Calculations on ordered Ga0.125Al0.875P (Pm) (+2% strain along [010], no Poisson relaxation) with DFT (PBEsol) (remark: without LO-TO splitting) yield a highest Γ-point phonon frequency of 423 cm⁻¹.
Calculations on CuAu-ordered Ga0.5Al0.5As (P-4m2) with DFT (PBEsol) yield a mean atomic volume of 23 Å3/atom.
With DFT (PBE), we obtain for Li3Cu3NAs (Pmmm) a calculated smallest valence-to-conduction band gap at the same k-point of 0.599 eV.
With DFT (r2SCAN), we obtain for lanarkite-type Pb2MoO5 an electron effective mass m* of 1.05 mₑ.
With DFT (PBEsol), we obtain for EuGe2-type CaSi2 (P-3m1) (-2.25% biaxial strain in the (11-20) plane, other dimensions held) (remark: doubtful) a ΔE vs. the undeformed cell of 10.52 meV/atom.
With DFT (PBEsol), we obtain for ordered Hf0.5Zr0.5O2 (Pc) (+0.5% isotropic strain within the (010) plane) a lowest optical phonon frequency at Γ (imaginary shown as negative) of 104.4 cm⁻¹, a mean electronic dielectric constant ε_∞ of 5.117 and a long-wavelength refractive index n_∞ averaged over polarisation directions of 2.262.
Calculations on Ba3PbSn4O12 (Pmm2) with DFT (PBE) (remark: doubtful: it includes the strain energy of another functional's geometry) yield an enthalpy of formation of -2.0 eV per atom.
Calculations on VRuO3 (R3c) with SevenNet-l3i5 (machine-learned potential) (remark: doubtful: it relaxed to a cell whose proportions differ from the given one's by over 8%) yield a C11 of 106.7 GPa, a C12 of 297.2 GPa, a C13 of 221.3 GPa, a C33 of 336.5 GPa and a C44 of 28.31 GPa.
Calculations on Ta4VCN4 (Cm) (+3% uniaxial strain along [001]) with DFT (PBEsol) yield a calculated electronic band gap of 0.0 eV.
Calculations on chalcopyrite CdGeP2 (I-42d) (+1.5% uniaxial strain along [100], other dimensions held) with DFT (PBEsol) yield a ΔE vs. the undeformed cell of 1.591 meV/atom and a uniaxial stress (+ tensile, − compressive) of 1.630 GPa.
Calculations on alpha-FeSO4 (Cmcm) (collinear AFM, moments changing sign from one (110) plane to the next) with DFT (PBE) yield a maximum atom-resolved spin moment of 3.314 μ_B and a total energy with respect to the ferromagnetically initialised solution of -10.67 meV per Fe atom. When FeSO4 (orthorhombic, Cmcm) is measured, the ordered moment is 4.1 μB (for Fe, 4.2 K).
Calculations on Te (P3121) with PET-MAD-S 1.6 (machine-learned potential) yield a mean atomic volume of 37 Å3/atom. In experiments on Te (P3121), the volume is 33.94 Å³/atom (diffraction).